DFT results

Compound, Space group, Method, Computed band gap [eV], expt.
3R-MoSe2, R3m, DFT (LDA), 0.67, "MoSe2 (3-layer polytype, R3m): optical gap = 1.51 eV (nanostructure, 2 layers, photoluminescence)"